Calculated properties

HSE06@PBE run on chalcopyrite In₀.₅Ga₀.₅P(110) slab, 4.0 Å slab finished: valence band maximum below the vacuum level = 5.92 eV
DFT-PBEsol run on ordered Ga₀.₇₅Al₀.₂₅P₀.₂₅As₀.₇₅ (R3m, #160), neutral P antisite on the As site (P_As) (next to 1 Al and 3 Ga), supercell of 32 atoms finished: average outward breathing displacement of the defect's nearest neighbours = -0.057 Å, displacement d_max of the most displaced host atom = 0.076 Å
DFT-HSE06 run on NaBH4 (P42/nmc) finished: calculated band-gap energy = 7.54 eV
PBE+D3 run on ordered Mg₀.₆₂₅Zn₀.₃₇₅O (P-1, #2), Zn-site Ga (Ga_Zn) (site 2 of 2), 1-in-6 replacement (remark: doubtful: it includes the strain energy of another functional's geometry) finished: substitutional energy = 1.14 eV
DFT-PBEsol run on zinc-blende GaN (F-43m), (110) surface, 9.6 Å film finished: calculated band-gap energy = 1.51 eV; vs measured: bulk GaN (zincblende, F-43m): band gap = 3.3 eV (0 K, direct)
rev-vdW-DF2 run on boron nitride (P3m1, #156), B-site Be (Be_B) (site 1 of 2), doped with 25% beryllium and biaxially strained by +1% in the (0001) plane (remark: doubtful: the moment doesn't fit the electron count, so bands are partly filled on this k-mesh) finished: total spin magnetic moment of the cell = 0.651 μB, largest on-site spin moment = 0.403 μB
DFT-PBEsol run on β-ZrSi (Cmcm) finished: cell length a = 3.728 Å, unit-cell edge length b = 9.877 Å, unit cell dimension c = 3.741 Å, mass per unit volume = 5.753 g/cm³, average nearest-neighbor distance = 2.576 Å, separation of the closest pair of atoms = 2.430 Å; vs measured: a = 3.764, b = 9.917, c = 3.748 Å (diffraction, on the paper's own axes); ZrSi (B27 orthorhombic, Pnma): density = 5.56 g/cm³
DFT-PBE run on SrCaZrRuO6 (I-4) (remark: doubtful: it includes the strain energy of another functional's geometry) finished: excess enthalpy over a mechanical mixture of I4/m Sr₂ZrRuO₆ and I4/m Ca₂ZrRuO₆ = 4.807 meV per atom